First-principles data

Bi2 Ca1 Sn2 [No. 166], -3% biaxial strain in the (10-10) plane, other dimensions held; r²SCAN; mean distance to the nearest neighbour 3.036 Å; shortest distance from Bi to its first shell of neighbours 2.996 Å; longest distance from Bi to its first shell of neighbours 3.249 Å
Hf1 Mg2 Pb1 [No. 123]; HSE; density of states within about 0.2 eV of the Fermi level 0.350 states/eV per atom; mean Fermi velocity 7.321 10⁵ m/s; shear modulus (Hill average) 43.95 GPa; Young's modulus (Hill average) 108.5 GPa; elastic constant C11 125.5 GPa; elastic constant C12 55.96 GPa
MgSc2SnO6 [P-3m1]; HSE06+D3; calculated smallest direct gap 2.052 eV; median energy of the optical transitions 10.17 eV
Au1 Cu8 Pd5 [No. 38]; r²SCAN; density of states within about 0.4 eV of the Fermi level 0.378 states/eV per atom
N2 Sb1 U2 [No. 164]; PBEsol+SOC; calculated band gap 0.00 eV
Mo1 Nb1 Ta1 W1 [No. 216]; PBEsol+DMFT; largest lasting moment of a d shell in the paramagnet 0.048 μB; largest instantaneous moment of a d shell 1.742 μB; mass enhancement of the quasiparticles 1.046
Co3Ge2S2 [R-3m]; LDA; density of states within about 0.2 eV of the Fermi level 0.691 states/eV per atom; largest spin moment on one atom 0.000 μB; spin polarisation near the Fermi level 14.50 %
Pd7 Ti1 [No. 225], at 3 GPa; r²SCAN; volume 14.7 Å³/atom
CoC4N2H4Br2 [Cmmm]; SOGGA11; magnetic moment 0.08 μB/atom
CsZnP [P-6m2]; GGA-PBEsol (remark: doubtful); static dielectric constant 12.7
F6 Ni1 Pd1 [No. 148], spins up-up-down-down; LDA; largest spin moment on one atom 1.460 μB; energy relative to the parallel start 14.54 meV per Ni atom
gray As, at 0.5 GPa; HSE06+D3(BJ); volume 20.0 Å³/atom [measured: As (R-3m) at ambient pressure: volume = 21.53 Å³/atom (diffraction)]
Hf1 K1 O6 Ti1 Y1 [No. 216]; MS1; calculated band gap 2.71 eV
Ni2 Sc1 Ti1 [No. 123]; OFR2; density of states within about 0.2 eV of the Fermi level 0.943 states/eV per atom; mean Fermi velocity 3.388 10⁵ m/s
Rh2 Ta1 [No. 65], +0.75% biaxial strain in the (100) plane; r²SCAN; lattice constant a 3.885 Å; lattice constant b 12.10 Å; lattice constant c 3.842 Å; density 14.23 g/cm³; mean distance to the nearest neighbour 2.698 Å; shortest distance from Rh to its first shell of neighbours 2.676 Å
Ge5 Rh10 Si1 [No. 6]; r²SCAN; density of states within about 0.4 eV of the Fermi level 0.497 states/eV per atom
Nb1 O4 Sc1 [No. 65], +1.6% uniaxial strain along [100]; LDA; calculated smallest direct gap 2.148 eV [measured: unstrained Nb1 O4 Sc1 (monoclinic wolframite-type, P2/c): band gap = 4.8 eV (powder, UV-vis diffuse reflectance)]
Ba1 O8 Se2 Tl2 [No. 166], +3.6% shear strain between [0001] and [11-20]; DD-r²SCANH; calculated band gap 6.85 eV
B1 Co2 [No. 140], +0.5% uniaxial strain along [110]; SOGGA11; volume 9.1 Å³/atom [measured: unstrained B1 Co2 (I4/mcm): volume = 8.85 Å³/atom (diffraction)]
Cl1 Ho1 S1 [No. 59], at 8 GPa; LDA (VWN); magnetic moment 1.33 μB/atom
Ag2 Mn1 O2 Se2 Sr2 [No. 139]; GGA-PBEsol; transverse speed of sound in a polycrystal 2.331 km/s; elastic Debye temperature 296.9 K
Cd1 Hg2 S5 Zn2 [No. 20], on the lattice of MgHg2Zn2S5; GGA-PBEsol; hole mass (harmonic mean over directions) 0.207 m_e
MnFe14Si [Cmmm], +0.75% uniaxial strain along [100]; PBEsol+DMFT; largest lasting moment of a d shell in the paramagnet 2.493 μB; largest instantaneous moment of a d shell 2.942 μB
Ga4 Se3 Te1 [No. 8]; PET-OMat-S+D3(BJ) (machine-learned potential); volume 26.0 Å³/atom
LuCo2In [Pmma]; PET-OMat-S (machine-learned potential); lowest optical phonon at the zone centre (negative if imaginary) 68.45 cm⁻¹
CaPb3 [Pm-3m]; MACE-MPA-0 (machine-learned potential); shear modulus (Hill average) 14.90 GPa; Young's modulus (Hill average) 39.24 GPa; elastic constant C11 50.19 GPa; elastic constant C12 28.32 GPa; elastic constant C44 18.34 GPa; Poisson's ratio (Hill average) 0.316
Cs1 Cu6 Rb1 Se4 [No. 8]; GW (G0W0 from HSE06); calculated smallest direct gap 1.071 eV
As4 Ca3 Hg2 [No. 12], on the lattice of Ca3Zn2As4; r²SCAN+SOC; density of states within about 0.2 eV of the Fermi level 0.117 states/eV per atom
Al3 B5 N5 P3 [No. 156]; vdW-DF3-opt1 (remark: doubtful: it includes the strain energy of another functional's geometry); formation energy -0.33 eV/atom
Ge3 S1 Se2 Te3 [No. 156]; r²SCAN+rVV10; volume 25.1 Å³/atom
Pb2CSn [Ama2]; HSE; density of states within about 0.2 eV of the Fermi level 0.256 states/eV per atom
Ca2ScAg4Ge3 [P-4m2]; SCAN+rVV10; volume 20.5 Å³/atom